Computed values

We ran r2SCAN on RbLu$_{2}$F$_{7}$ (Cmmm, #65) and found that its static dielectric constant is 7.

When NaBeP (P6$_{3}$/mmc, #194) is calculated with r²SCAN+rVV10, the static dielectric constant is 10.

We ran r²SCAN+D4 on MoTe2O7 (Pmn21) and found that its static dielectric constant is 21.

When Na$_{3}$Ti$_{2}$Si$_{2}$O$_{8}$(PO$_{4}$) (Cc, #9) is calculated with r2SCAN, the static dielectric constant is 12.

When alpha-anhydrous magnesium sulfate is calculated with r2SCAN, the static dielectric constant is 6. In experiments on MgSO4 (phase not stated), the static permittivity is 8.2 (293 K, at 500 kHz).

When BeZrN$_{2}$ (P3m1, #156) is calculated with r2SCAN, the static dielectric constant is 44.

We ran r2SCAN on Li$_{2}$MgGeO$_{4}$ (lithium magnesium germanate) (Pmn2$_{1}$, #31) and found that its static dielectric constant is 6.

We ran HSE06 on perovskite-type rubidium niobate (Amm2, #38) and found that its static dielectric constant is 37. Experiment gives it a static permittivity of 76 (powder, 200 K, dielectric measurement).

We ran r2SCAN on Sr3Ga2N4 (Pnna) and found that its static dielectric constant is 22.

When NaPaO3 (Pnma) is calculated with r2SCAN, the static dielectric constant is 20.

When CsPbClF$_{2}$ (P4mm, #99) is calculated with r²SCAN+rVV10, the static dielectric constant is 17.

When LiBeP (P4/nmm) is calculated with r2SCAN, the static dielectric constant is 15.

When beta-SnF2 (P212121) is calculated with r2SCAN, the static dielectric constant is 14.

We ran r2SCAN on w-boron nitride (P6$_{3}$mc, #186) and found that its static dielectric constant is 7. Experimentally, BN (cubic) has a static permittivity of 7.1 (polycrystal, 298 K, hot-pressed compact of crystallites, infrared reflectivity oscillator analysis).

When K$_{2}$AuAs (Cmcm, #63) is calculated with r²SCAN+rVV10, the static dielectric constant is 11.

When TlScTe$_{2}$ (R$\bar{3}$m, #166) is calculated with r²SCAN+rVV10, the static dielectric constant is 25.

When NbO2(ClO2) (Cc) is calculated with r²SCAN+rVV10, the static dielectric constant is 17.

We ran r²SCAN+rVV10 on Zn$_{2}$P$_{2}$S$_{6}$ (zinc hexathiohypodiphosphate) (C2/m, #12) and found that its static dielectric constant is 13.

We ran PBEsol on NaNO$_{3}$ (nitrate of soda) (Cc, #9) and found that its static dielectric constant is 6. In the lab, NaNO3 (phase not stated) shows a static permittivity of 6.85 (292 K, at 100 kHz).

When KZnAs (P6$_{3}$/mmc, #194) is calculated with r²SCAN+rVV10, the static dielectric constant is 12.

When K$_{2}$SiAs$_{2}$ (Ibam, #72) is calculated with r²SCAN+rVV10, the static dielectric constant is 9.

We ran r²SCAN+rVV10 on Cs2LiAlCl6 (Fm-3m) and found that its static dielectric constant is 14.

We ran r2SCAN on rhombohedral NaAsF6 (R-3) and found that its static dielectric constant is 4.

When Hg(SCN)Cl (Pnma) is calculated with r²SCAN+rVV10, the static dielectric constant is 10.